First-principles data

hexagonal close-packed zinc by PBEsol → mean atomic volume 14.2 Å³ per atom [lab value: volume 15.21 Å³/atom (diffraction)]
Ni4AuCuSn2 (R-3m), +4.5% biaxial strain in the (0001) plane by LDA → electronic density of states near the Fermi level (within about 0.2 eV) 0.557 states/eV per atom
tiemannite (mercuric selenide) by PBE+D3 (remark: without LO-TO splitting) → highest Γ-point phonon frequency 126 cm⁻¹ [lab value: highest zone-centre phonon 132 cm⁻¹ (far-infrared reflectivity)]
TaNbMo3 (Cm), +2% uniaxial strain along [010] by PBEsol → electronic density of states near the Fermi level (within about 0.2 eV) 0.546 states/eV per atom, ΔE vs. the undeformed cell 6.369 meV/atom, uniaxial stress (tension positive) 6.503 GPa
ZnSiSb2 (P4/mmm) by PBEsol → electronic density of states near the Fermi level (within about 0.2 eV) 0.454 states/eV per atom
Ag3Zn (Pm-3m) by PW91 → electronic density of states near the Fermi level (within about 0.2 eV) 0.267 states/eV per atom, mean Fermi velocity ⟨v_F⟩ 12.40 10⁵ m/s
TiTaRu2 (P4/mmm), at 4 GPa by PBEsol → electronic density of states near the Fermi level (within about 0.2 eV) 0.749 states/eV per atom, mean Fermi velocity ⟨v_F⟩ 3.226 10⁵ m/s
V2RuFe (P4/mmm), -0.8% biaxial strain in the (100) plane by PBE → total magnetic moment per atom 0.31 μB/atom